{"compound": "trigonal Li13Sn5", "space_group": "No. 164", "method": "GGA-PBE", "formation energy per atom [eV per atom]": -0.4}
{"compound": "tetragonal Na4CrSeBr3", "space_group": "No. 129", "method": "r²SCAN", "highest magnetic moment on any atom [μ_B]": 3.77, "magnetisation μ_0M [T]": 0.00, "min(E_non-FM) − E_FM [meV per magnetic atom]": -541}
{"compound": "orthorhombic CuNbS3", "space_group": "No. 62", "method": "r²SCAN+rVV10, averaged at 300 K", "average hole effective mass [mₑ]": 1.13}
{"compound": "triclinic BaGa2GeS6", "space_group": "No. 1", "method": "an optimally tuned hybrid (PBE-based, with a spin-orbit correction)", "calculated E_g,dir − E_g,fund (OT hybrid functional) [eV]": 0.08}
{"compound": "tetragonal Zr2Cu", "space_group": "No. 139", "method": "r²SCAN", "cell volume per atom [Å³/atom]": 19, "observed": "volume = 19.33 Å³/atom (diffraction)"}
{"compound": "monoclinic CoMnO(PO4)", "space_group": "No. 15", "method": "r²SCAN+rVV10", "maximum altermagnetic spin splitting [eV]": 0.26, "mean altermagnetic band splitting [eV]": 0.045, "stabilization energy of the best altermagnetic state over the best non-altermagnetic state [meV per magnetic atom]": 2.4}
{"compound": "orthorhombic Sr2Pt2Hg", "space_group": "No. 71", "method": "r²SCAN", "cell volume per atom [Å³/atom]": 25}
{"compound": "orthorhombic Mo2BC", "space_group": "No. 63", "method": "r²SCAN", "modulus of rigidity [GPa]": 195.7, "elastic modulus (E) [GPa]": 491, "observed": "Young's modulus = 460 GPa (orthorhombic)"}
{"compound": "triclinic SrPb2(PF6)F5", "space_group": "No. 1", "method": "r²SCAN", "magnetic moment [μ_B/atom]": 0.0}
{"compound": "hexagonal CaCl2", "space_group": "No. 189", "method": "r²SCAN+rVV10", "magnetic moment [μ_B/atom]": 0.0}
{"compound": "tetragonal K2UO4", "space_group": "No. 139", "method": "HSE", "calculated minimum direct energy gap [eV]": 4.10}
{"compound": "tetragonal TmMg5Tl3", "space_group": "No. 107", "method": "r²SCAN", "remark": "4f moments left out", "magnetic moment [μ_B/atom]": 0.0}